Mg3Bi2 (Pn-3m) was studied in PET-OMAD-S (machine-learned potential), where its shear modulus (VRH average) equals 19.68 GPa, its Young's modulus E in the Hill approximation equals 50.19 GPa, its elastic stiffness constant C11 equals 59.74 GPa, its elastic stiffness constant C12 equals 25.98 GPa and its elastic stiffness constant C44 equals 21.80 GPa. In experiments on Mg3Bi2 (P-3m1), the shear modulus is 13.4 GPa (resonant ultrasound spectroscopy) and the Young's modulus is 36 GPa (by resonant ultrasound spectroscopy).
Within PW91, CdS (F-43m) (on the lattice of CdSe) is found to have a shear modulus (VRH average) of 18.50 GPa, a Young's modulus E in the Hill approximation of 45.67 GPa, an elastic stiffness constant C11 of 45.31 GPa, an elastic stiffness constant C12 of 20.32 GPa and an elastic stiffness constant C44 of 24.07 GPa. Experimentally, unstrained CdS (hexagonal, P63mc) has a shear modulus of 15 GPa (293 K, polycrystal average from single-crystal data) and a Young's modulus of 42 GPa (293 K, polycrystal average from single-crystal data).
Within PET-OMat-S (machine-learned potential), trigonal InAlAsSb (P3m1, #156) is found to have a shear modulus (VRH average) of 25.89 GPa, a Young's modulus E in the Hill approximation of 65.95 GPa, an elastic stiffness constant C11 of 84.75 GPa, an elastic stiffness constant C12 of 34.60 GPa, an elastic stiffness constant C13 of 23.66 GPa and an elastic stiffness constant C33 of 103.7 GPa.
Mg2CdZnSe4 (Pm) was studied in PET-MAD-S 1.6 (machine-learned potential), where its shear modulus (VRH average) equals 18.80 GPa and its Young's modulus E in the Hill approximation equals 50.18 GPa.
Within optB88-vdW, trigonal ordered Sn0.8Si0.2Se2 (P-3m1, #164) is found to have a shear modulus (VRH average) of 17.98 GPa, a Young's modulus E in the Hill approximation of 45.51 GPa, an elastic stiffness constant C11 of 98.17 GPa, an elastic stiffness constant C12 of 28.86 GPa and an elastic stiffness constant C13 of 16.51 GPa.
Within PW91, cubic ordered Na0.75Li0.25Br (P-43m, #215) is found to have a shear modulus (VRH average) of 3.39 GPa, a Young's modulus E in the Hill approximation of 9.45 GPa, an elastic stiffness constant C11 of 17.42 GPa, an elastic stiffness constant C12 of 13.87 GPa and an elastic stiffness constant C44 of 5.21 GPa.
orthorhombic Cs2Pt3S2Se2 (Fmm2, #42) was studied in PET-OMAD-S+D3(BJ) (machine-learned potential), where its shear modulus (VRH average) equals 11.17 GPa, its Young's modulus E in the Hill approximation equals 29.76 GPa, its Hill-averaged Poisson ratio equals 0.332, its longitudinal wave speed cL in a polycrystal equals 2.368 km/s, its transverse sound velocity vt of the polycrystalline aggregate equals 1.188 km/s and its elastic-constant Debye temperature TD equals 135.6 K.
Within PET-OMat-S (machine-learned potential), hexagonal Li2ZnTiO4 (P-6m2, #187) is found to have a shear modulus (VRH average) of 40.76 GPa, a Young's modulus E in the Hill approximation of 109.1 GPa, an elastic stiffness constant C11 of 170.0 GPa, an elastic stiffness constant C12 of 131.8 GPa, an elastic stiffness constant C13 of 60.01 GPa and an elastic stiffness constant C33 of 178.9 GPa.
tetragonal Na3BiO4 (I-42m, #121) was studied in PBE, where its shear modulus (VRH average) equals 14.24 GPa, its Young's modulus E in the Hill approximation equals 38.17 GPa, its elastic stiffness constant C11 equals 48.16 GPa, its elastic stiffness constant C12 equals 35.13 GPa and its elastic stiffness constant C13 equals 35.67 GPa.
tetragonal Mg5S2Se2Te (I-4m2, #119) was studied in PET-OMat-S (machine-learned potential), where its shear modulus (VRH average) equals 15.45 GPa, its Young's modulus E in the Hill approximation equals 41.60 GPa, its elastic stiffness constant C11 equals 71.91 GPa, its elastic stiffness constant C12 equals 26.23 GPa, its elastic stiffness constant C13 equals 39.67 GPa and its elastic stiffness constant C33 equals 52.68 GPa.
Within rev-vdW-DF2, rhombohedral graphite (C) (started as C2/m) is found to have a shear modulus (VRH average) of 115.8 GPa, a Young's modulus E in the Hill approximation of 279.5 GPa, a total energy with respect to the diamond structure of -42.39 meV atom⁻¹ and a Hill-averaged Poisson ratio of 0.207. Experiment gives C (diamond, Fd-3m) a shear modulus of 534.3 GPa (Brillouin scattering), a Young's modulus of 1141 GPa (indenter tip) and a Poisson's ratio of 0.07 (CVD).
Within PBE, tetragonal Ba2ZrSnO6 (P4/mmm, #123) (on the lattice of Pb2ZrSnO6) is found to have a shear modulus (VRH average) of 99.86 GPa, a Young's modulus E in the Hill approximation of 250.8 GPa, an elastic stiffness constant C11 of 304.8 GPa, an elastic stiffness constant C12 of 117.0 GPa and an elastic stiffness constant C13 of 95.49 GPa.